Computed values

| Formula | Space group | Case | Functional | Calculated band gap [eV] | expt. |
|---|---|---|---|---|---|
| alpha-GeSe | Pnma | - | RPBE | 0.68 | band gap = 1.16 eV (orthorhombic) |
| SnSi3Ge4 | P-43m | - | HSE03 | 0.64 | - |
| (0001) trigonal AlBiV surface | P3112 | 7.2 Å film | PBE | 0.00 | - |
| orthorhombic ordered Ga0.25Al0.75N | Pmn21 | - | PBE0@PBE | 5.40 | Ga0.25Al0.75N (alloy, wurtzite, P63mc): band gap = 5.25 eV (film, 300 K, deep-UV photoluminescence) |
| monoclinic Al5As2In3P6 | C2 | - | HSEsol | 2.17 | - |
| (010) monoclinic ordered ZrSi0.5Ge0.5 surface | P21/m | 7.7 Å film | PW91 | 0.00 | - |
| rhombohedral Cl6GeMn | R3 | two-dimensional (2D) nanosheet, 1 layer | PBEsol | 0.75 | - |
| Ga3Al2As4Sb | Imm2 | (010) surface, 8.3 Å film | PBE0 | 2.13 | - |
| PtNiTe2 | R3m | (11-20) surface, 5.8 Å film | PBE | 0.00 | - |
| Ni3Al4 | C2/m | (001) surface, 4.5 Å film | BLYP | 0.00 | - |
| (010) monoclinic Al2AsGa3Sb4 surface | Cm | 8.6 Å film | SCAN | 0.81 | - |
| triclinic AlGa4In2O12Sc | P1 | - | r2SCAN | 3.05 | - |
| (11-20) trigonal Mg3SSeTe surface | P3m1 | 4.2 Å film | HSE06@PBE | 3.77 | - |
| PdAg2 | C2/m | (100) surface, 12.7 Å film | PBEsol | 0.00 | - |
| (100) tetragonal PdPtSi surface | I-4m2 | 8.1 Å film | PBEsol | 0.00 | - |
| ordered SnS1.4Se0.6 | - | two-dimensional (2D) nanosheet | PBEsol | 0.97 | - |